Calculated properties

crystal & space group & case & functional & computed band gap [eV] & experimental value \\
\hline
Sc$_{2}$MoZn$_{5}$ & I4mm & - & PBEsol & 0.00 & - \\
PbAgBi & P6$_{3}$mc & - & HISS & 0.00 & - \\
La$_{4}$Se$_{3}$O$_{4}$ & Amm2 & -1.6% equibiaxial strain in (010) & HISS & 2.19 & unstrained La4Se3O4 (Amm2): band gap 1.89 eV (diffuse reflectance) \\
Mg$_{2}$CuZnO$_{4}$ & Pmm2 & - & HSE06 & 0.00 & - \\
monoclinic Cu$_{2}$SiS$_{3}$ & - & +1.5% equibiaxial strain in (001) & HSE06 & 2.45 & unstrained Cu2SiS3 (Cc): band gap 2.56 eV (powder) \\
Ge3O4 & P21/c & -0.75% uniaxial strain along [001] & DD-RSH-CAM & 3.79 & - \\
CuIn$_{4}$ & Pm$\bar{3}$m & - & LDA & 0.00 & - \\
chalcopyrite MgSiN2 & I-42d & +1% biaxial strain in the (001) plane & HSE06 & 4.79 & unstrained MgSiN2 (wurtzite-type superstructure, orthorhombic, Pna21): band gap 5.6 eV (powder, X-ray absorption and emission spectroscopy) \\
CuAgGa$_{2}$Br$_{8}$ & C2 & - & BLYP & 1.82 & - \\
CuZn$_{2}$WAs$_{4}$ & I$\bar{4}$2m & - & HSE06 & 0.00 & - \\
Zr8Co2FeNi & P422 & - & HSE03 & 0.00 & - \\
Au$_{3}$B$_{2}$ & R$\bar{3}$c & at the lattice parameters of Pt$_{3}$B$_{2}$ & r2SCAN & 0.00 & - \\